Computed values

Co3Ni in I4/mmm | PBEsol | bulk modulus K: 240 GPa
La2IrPt3Si4 in P-4m2, neutral lanthanum-on-platinum antisite (La_Pt) (4-fold site), supercell size: 40 atoms | r2SCAN | mean outward relaxation of the nearest neighbours around the defect: 0.292 angstrom | maximum host-atom displacement: 0.293 angstrom
Ga2S2Te in I41md, substitutional palladium on the gallium site (Pd_Ga), on 1 of 12 sublattice sites | PBE0 | calculated maximum bandgap in the neighbourhood of the Fermi energy: 1.830 eV | calculated HOMO-LUMO energy gap ΔEHL: 1.324 eV | total spin moment ms of the cell: 1 Bohr magnetons | maximum site-projected spin moment: 0.376 Bohr magnetons
full-Heusler HfNi2Sn in Fm-3m, substitutional tungsten on the hafnium site (W_Hf), on 1 of 8 sublattice sites | r2SCAN | lattice constant a: 6.214 angstrom | average nearest-neighbor distance at the 8-coordinate dopant site: 2.536 angstrom | lattice volume change on a per-atom basis: -0.655 %
Zr4N5 in I4/m, (100) surface, thickness t = 7.2 Å | r2SCAN | surface energy σ: 1.55 J/m2
CoC4N2H4Cl2, neutral C vacancy in a sheet, 26-atom cell, from the pure elements | HSE06 (remark: doubtful) | formation energy: 3.43 eV
copper indium diselenide in P-4m2 | PBEsol | atomic volume: 24.1 Å³/atom; vs lab value: CuInSe2 (I-42d): volume 24.26 Å³/atom (diffraction)
Mg6In2Ga in P-62m, neutral magnesium monovacancy (V_Mg) (13-fold site), supercell size: 27 atoms | r2SCAN | N(E) within ~0.4 eV of EF: 0.309 states/eV per atom
LiFeSiO4 in Pc, neutral oxygen monovacancy (V_O) (site 3 of 4), supercell size: 28 atoms | PBEsol | calculated HOMO-LUMO energy gap ΔEHL: 0.023 eV
NdAsO4 in I41/a | r2SCAN | net magnetization: 0.50 μ_B/atom
TaWIr6 in P4/mmm | HISS | N(E) within ~0.4 eV of EF: 0.309 states/eV per atom
SrNiCu2Ga4 in R-3m, substitutional palladium on the nickel site (Pd_Ni), on 1 of 4 sublattice sites | r2SCAN+rVV10 | N(E) within ~0.4 eV of EF: 0.332 states/eV per atom